Computed values

Q: What does HSE06 give for a scandium-on-bismuth substitution in paraguanajuatite (bismuth triselenide) (dopant: Sc, 12.5%)?
A: The calculated width of the largest electronic gap close to EF is 1.289 eV and the calculated electronic gap between occupied and empty levels is 1.289 eV.
Experiment gives undoped Bi2Se3 (R-3m) a band gap of 0.3 eV (298 K).

Q: What does HSE06 give for a titanium-on-copper substitution in stannite Cu2CdSiTe4 (I-42m) (1/8 substitution) (remark: doubtful: the moment doesn't fit the electron count, so bands are partly filled on this k-mesh)?
A: The calculated width of the largest electronic gap close to EF is 1.159 eV, the calculated electronic gap between occupied and empty levels is 0.000 eV, the total spin magnetic moment of the cell is 1.999 μ_B and the maximum atom-resolved spin moment is 1.525 μ_B.

Q: What does r2SCAN+D3(BJ)-ATM give for YSc5AlN7 (Cm)?
A: The calculated width of the largest electronic gap close to EF is 0.557 eV and the calculated electronic gap between occupied and empty levels is 0.557 eV.

Task: estimate the mBJ result for a boron-on-carbon substitution in SrCO3 (strontium carbonate) (Ama2) (1/6 substitution).
Answer: calculated width of the largest electronic gap close to EF 5.100 eV and calculated electronic gap between occupied and empty levels 1.712 eV

Q: What does PBEsol+D3(BJ) give for delafossite silver aluminum oxide (R-3m)?
A: The calculated width of the largest electronic gap close to EF is 1.444 eV and the calculated electronic gap between occupied and empty levels is 1.444 eV.
Measurements on it find a band gap of 3.2 eV (3-layer polytype, powder, diffuse reflectance).

Q: What does HSE06 give for a neutral selenium-on-sulfur antisite defect (site 2 of 3) in Pb4S3Se (P2/m) (32-atom supercell)?
A: The calculated width of the largest electronic gap close to EF is 0.745 eV and the calculated electronic gap between occupied and empty levels is 0.745 eV.

Task: estimate the AM05 result for Bi4Si3O12 (I-43d).
Answer: calculated width of the largest electronic gap close to EF 4.113 eV and calculated electronic gap between occupied and empty levels 4.113 eV
Experiment gives Bi4Si3O12 (I-43d) an optical gap of 4.35 eV (single crystal, transmission cut-off wavelength).

Task: estimate the HSE06 result for a mercury-on-copper substitution (site 2 of 3) in Cu2GaAlO4 (Imm2) (1/8 substitution).
Answer: calculated width of the largest electronic gap close to EF 0.925 eV, calculated electronic gap between occupied and empty levels 0.767 eV, total spin magnetic moment of the cell 1 μ_B and maximum atom-resolved spin moment 0.182 μ_B
As measured, undoped CuAl0.5Ga0.5O2 (alloy, R-3m) has a band gap of 2.84 eV (optical absorption).

Q: What does HSE06 give for a silver-on-tin substitution in CaSn2Br6 (C2/m) (1/6 substitution)?
A: The calculated width of the largest electronic gap close to EF is 3.030 eV and the calculated electronic gap between occupied and empty levels is 0.000 eV.

Task: estimate the HSE06 result for Rb2ZrBr6 (I4/m).
Answer: calculated width of the largest electronic gap close to EF 3.932 eV and calculated electronic gap between occupied and empty levels 3.932 eV

Q: What does DD-PBE0 give for Na3LiWO5 (P-1)?
A: The calculated width of the largest electronic gap close to EF is 6.531 eV and the calculated electronic gap between occupied and empty levels is 6.531 eV.

Q: What does HSE06 give for Cd3ZnTe4 (Pm)?
A: The calculated width of the largest electronic gap close to EF is 1.589 eV and the calculated electronic gap between occupied and empty levels is 1.589 eV.

Q: What does rev-vdW-DF2 give for a neutral cadmium-on-tellurium antisite defect (next to 2 Cd and 4 Pb) in PbCdSTe (Pmm2) (32-atom supercell)?
A: The calculated width of the largest electronic gap close to EF is 0.213 eV and the calculated electronic gap between occupied and empty levels is 0.213 eV.

Q: What does HSE06 give for a germanium-on-antimony substitution in SrMn2Sb2 (P-3m1) (1/12 substitution)?
A: The calculated width of the largest electronic gap close to EF is 0.518 eV and the calculated electronic gap between occupied and empty levels is 0.000 eV.

Task: estimate the HSE06 result for Sc4Al3N7 (C2/m).
Answer: calculated width of the largest electronic gap close to EF 1.753 eV and calculated electronic gap between occupied and empty levels 1.753 eV

Task: estimate the r2SCAN+D3(BJ)-ATM result for Ge substituting for In (site 4 of 8) in In4P3As (P3m1) (1 in 24).
Answer: calculated width of the largest electronic gap close to EF 0.337 eV and calculated electronic gap between occupied and empty levels 0.000 eV